Computed values

| crystal | symmetry | system | method | remark | result | observed |
|---|---|---|---|---|---|---|
| LaAgOSe | P4/nmm | - | DFT-HSE06 | - | calculated VBM–CBM gap 2.17 eV | - |
| ZnAl2Se4 | I-4 | - | r²SCAN+rVV10 | - | atomic volume 23.8 A^3/atom | volume = 23.58 Å³/atom (diffraction) |
| Ga$_3$O$_3$N | R$\bar{3}$m | - | r²SCAN+rVV10 | - | formation enthalpy -1.70 eV per atom | - |
| Ca2LaRuO6 | Pc | temperature: 300, mass of: Ca, mass: 76.5 | Boltzmann equation in r²SCAN, with Ca's mass set to 76.5 | without scattering by spins | κ$_L$ along b at 300 K (r2SCAN, phonon BTE, modified mass for one element) 2.26 W/m·K; phonon thermal conductivity in the c direction at 300 K from the BTE with r2SCAN force constants and one element assigned a different mass 2.34 W/m·K | - |
| LiScSeS | R3m | - | DFT-r2SCAN | - | atomic volume 21.3 A^3/atom | - |
| Ca(SH)I | P6$_3$mc | - | r²SCAN+rVV10 | - | modulus of rigidity (G) 9 GPa; Young's modulus E 23 GPa | - |
| Ba$_4$O$_3$(210) surface | Pm$\bar{3}$m | - | r²SCAN+rVV10 | perhaps lowered by a distortion | surface formation energy 0.52 J m⁻² | - |
| alpha-gallium germanium telluride | - | - | DFT-r2SCAN | - | r2SCAN electronic dielectric constant 10.40 | - |
| Sc$_3$Hf$_5$N$_8$ | R$\bar{3}$m | - | DFT-r2SCAN | - | width of the transparency window above the lowest plasmon 0.27 eV; spectral bandwidth of optical hyperbolicity 0.00 eV; C*$_{ab}$ 47; lightness index L* 96; a* (+ red, − green) -15; b* value 45 | - |
| CuSi$_2$P$_3$ | Cc | - | DFT-r2SCAN | - | lattice thermal conductivity along the most conductive direction at 300 K (BTE, r2SCAN) 26.41 W/m·K | - |
| columbite nickel(II) niobate | - | - | r²SCAN+U | without scattering by spins | r2SCAN+U phonon thermal conductivity in the a direction at 300 K from Boltzmann transport theory 5.59 W/m·K; lattice thermal conductivity along the b axis at 300 K (BTE, r2SCAN+U) 5.74 W/m·K; c-axis lattice thermal conductivity at 300 K from the Boltzmann transport equation with r2SCAN+U 8.53 W/m·K; maximum directional κ$_L$ at 300 K from the r2SCAN+U phonon Boltzmann transport equation 8.53 W/m·K; directionally averaged isotopically pure lattice thermal conductivity κ$_{lat}$ at 300 K from the Boltzmann transport equation with r²SCAN+U 6.69 W/m·K | - |
| CsCuZrSe$_3$ | Cmcm | - | DFT-r2SCAN | - | bulk modulus B$_0$ 36 GPa | - |